Calculated properties

GGA-PBEsol gives ordered ZnS<sub>0.2</sub>Te<sub>0.8</sub> (R3m, no. 160) a calculated E<sub>g</sub> (direct) of 0.571 eV.
WC gives Ge<sub>2</sub>ZrSnO<sub>6</sub> (I4mm, no. 107) a calculated E<sub>g</sub> (direct) of 2.501 eV.
r²SCAN gives a sheet of GeSb2Se4 (+2% uniaxial strain in its plane, at right angles to a shortest lattice vector, other dimensions held) (remark: doubtful: the gap is so narrow that the bands may be crossed or inverted) a calculated E<sub>g</sub> (direct) of 0.432 eV.
GW (G₀W₀@PBE) gives Sc<sub>2</sub>Ge<sub>2</sub>S<sub>5</sub> (P-3m1, no. 164) a calculated E<sub>g</sub> (direct) of 1.256 eV.
PBE+D3(BJ) predicts that Ge<sub>2</sub>SiN<sub>4</sub> (Pm, no. 6) (+2% biaxial strain in the (001) plane) has a calculated E<sub>g</sub> (direct) of 2.794 eV.
HSE06@PBE gives GaAl<sub>7</sub>As<sub>4</sub>Sb<sub>4</sub> (Cm, no. 8) (-1.5% biaxial strain in the (100) plane) a calculated E<sub>g</sub> (direct) of 1.189 eV.
HSE06@PBE gives cubic perovskite LaAlO<sub>3</sub> a calculated E<sub>g</sub> (direct) of 5.357 eV. Measurements on LaAlO3 (R-3c) find a band gap of 5.6 eV (single crystal, optical measurement).
GLLB-SC predicts that GeH2 (P43212) (+3.38% shear strain between [100] and [001]) has a calculated E<sub>g</sub> (direct) of 2.335 eV.
HSE03 predicts that La<sub>2</sub>S<sub>3</sub> (Pnma, no. 62) (+1% biaxial strain in the (001) plane) has a calculated E<sub>g</sub> (direct) of 1.415 eV. Experimentally, unstrained La2S3 (γ, Th3P4-defect structure, I-43d) has an optical gap of 2.9 eV.
DFT-LDA gives NaIO<sub>2</sub>H<sub>2</sub> (Cmcm, no. 63) a calculated E<sub>g</sub> (direct) of 2.377 eV.
r2SCAN+D3(BJ) gives ordered In<sub>0.5</sub>Ga<sub>0.5</sub>S (P-6m2, no. 187) (on the lattice of InGaSe2) a calculated E<sub>g</sub> (direct) of 0.874 eV.
revPBE predicts that Sc3GaN4 (Pm) (on the lattice of In3GaN4) has a calculated E<sub>g</sub> (direct) of 2.708 eV.